Calculated properties

P substituting for O in La3SnO2 [I4/mmm] (1 in 10) was studied in r²SCAN, where its substitution energy equals 4.6 eV.
In experiments on ZnS (R3m), the volume is 19.85 Å³/atom (15-layer polytype, diffraction). Within Stillinger-Weber (force field), 15R-ZnS [R3m] is found to have a V/N of 20 A^3/atom.
A neutral Co antisite on the Cr site (Co_Cr) in Co₃Cr [P6₃/mmc] (in the cobalt-rich limit, using a cell of 24 atoms) was studied in MACE-MPA-0 (machine-learned potential), where its energy of formation equals 0.3 eV.
Within BEEF-vdW, a neutral Si vacancy defect (Vac_Si) (next to 1 Nb, 4 Si, 5 Ti and 2 Zr) in Ti₆NbZrSi₈ [P2/m] (periodic cell with 32 atoms) is found to have a mean density of states in a window of roughly ±0.4 eV centred on EF of 0.670 states/eV per atom.
Within optB88-vdW, P substituting for Se (3-fold site) in LaRh6Se8 [R-3] (1 in 16) is found to have a mean density of states in a window of roughly ±0.4 eV centred on EF of 0.487 states/eV per atom.
Ge incorporated on the Al sublattice (Ge_Al) in AlCu₂Ni [I4/mmm] (dopant: Ge, 20%) was studied in OFR2, where its mean density of states in a window of roughly ±0.4 eV centred on EF equals 0.427 states/eV per atom.
Measurements on ZnO0.5S0.5 (alloy) find a band gap of 2.6 eV (films by pulsed laser deposition and ALD). A (110)-oriented surface of Zn₂OS [I-42d] (7.0 Å thin film) was studied in HSE12, where its calculated band gap equals 3.4 eV.
Within r2SCAN+SOC, Tl incorporated on the In sublattice (Tl_In) in Ga₂InY₅ [Fmmm] (1/4 substitution) is found to have a mean density of states in a window of roughly ±0.4 eV centred on EF of 0.827 states/eV per atom.
Within HSE06, Cs2AgAuCl4F2 [Fmmm] (remark: doubtful: the cell and its end members may not have kept one structure) is found to have an energy relative to the composition-weighted average of Cs₂AgAuF₆ and Cs₂AgAuCl₆ in their I4/mmm forms of 9.384 meV per atom.
Within HSE06, Ce₂SeF₄ [R-3m] is found to have a largest on-site spin moment of 0.921 Bohr magnetons.
A (001)-oriented surface of HfGe [Cmcm] (9.6 Å thin film) was studied in r2SCAN+D3(BJ)+SOC, where its mean density of states in a window of roughly ±0.2 eV centred on EF equals 0.266 states/eV per atom.
Within LDA, a (001)-oriented surface of AgY₂Se [Cmcm] (6.2 Å thin film) (remark: doubtful) is found to have a work function φ of 2.9 eV.
A neutral Rh antisite on the Cu site (Rh_Cu) in CuRh [I4₁/amd] (periodic cell with 32 atoms) was studied in HSE06, where its mean density of states in a window of roughly ±0.4 eV centred on EF equals 0.643 states/eV per atom.
Within PBEsol, the (11-20) surface of AuCoS2 [R-3m] (10.0 Å film) is found to have a γ_surf of 0.9 J/m².
Within r2SCAN+rVV10+SOC, Cu₂IrMg₃ [P-3m1] is found to have a mean density of states in a window of roughly ±0.4 eV centred on EF of 0.303 states/eV per atom.
A (100)-oriented surface of SnPb₄Se₅ [Immm] (4.3 Å thin film) was studied in AM05 (remark: doubtful: it includes the strain energy of another functional's geometry), where its γ_surf equals 0.2 J/m².
Within LDA, Mg substituting for Ni in B2 NiAl [Pm-3m] (1 in 16) is found to have a mean density of states in a window of roughly ±0.4 eV centred on EF of 0.411 states/eV per atom.
Within optB88-vdW, Ta incorporated on the Zr sublattice (Ta_Zr) in Mo₂TiZrC₄ [P-1] (1/4 substitution) is found to have a mean density of states in a window of roughly ±0.4 eV centred on EF of 0.328 states/eV per atom.
IrPt2 [P-3m1] was studied in HSE06, where its calculated band gap equals 0.0 eV.
A (100)-oriented surface of Pt₇Rh₃ [C2/m] (20.6 Å thin film) was studied in SOGGA, where its mean density of states in a window of roughly ±0.2 eV centred on EF equals 1.894 states/eV per atom.
Experiment gives Ni2CuAl (alloy, Pm-3m) a formation enthalpy of -155.6 kJ/mol (high-temperature direct reaction calorimetry). Within optPBE-vdW, Ni2CuAl [Pmmm] is found to have a ΔEf of -0.4 eV/atom.
Within HISS, a (010)-oriented surface of Sn₃PdPt₂La₂Ca [Amm2] (13.1 Å thin film) is found to have a work function φ of 2.7 eV.
Within AM05, Al₆Ag₆WMoTi₂ [Fmmm] (remark: doubtful: it includes the strain energy of another functional's geometry) is found to have an energy relative to the composition-weighted average of TiMoAg₃Al₃ and TiWAg₃Al₃ in their Pmmm forms of -0.424 meV per atom.
A neutral Ni vacancy in Mo2CoNi [P4/mmm] (32-atom cell) was studied in PBEsol, where its mean density of states in a window of roughly ±0.4 eV centred on EF equals 0.923 states/eV per atom, its spin polarization near the Fermi level equals 2.39 %, its total magnetic moment per cell equals 1.657 Bohr magnetons and its largest on-site spin moment equals 0.234 Bohr magnetons.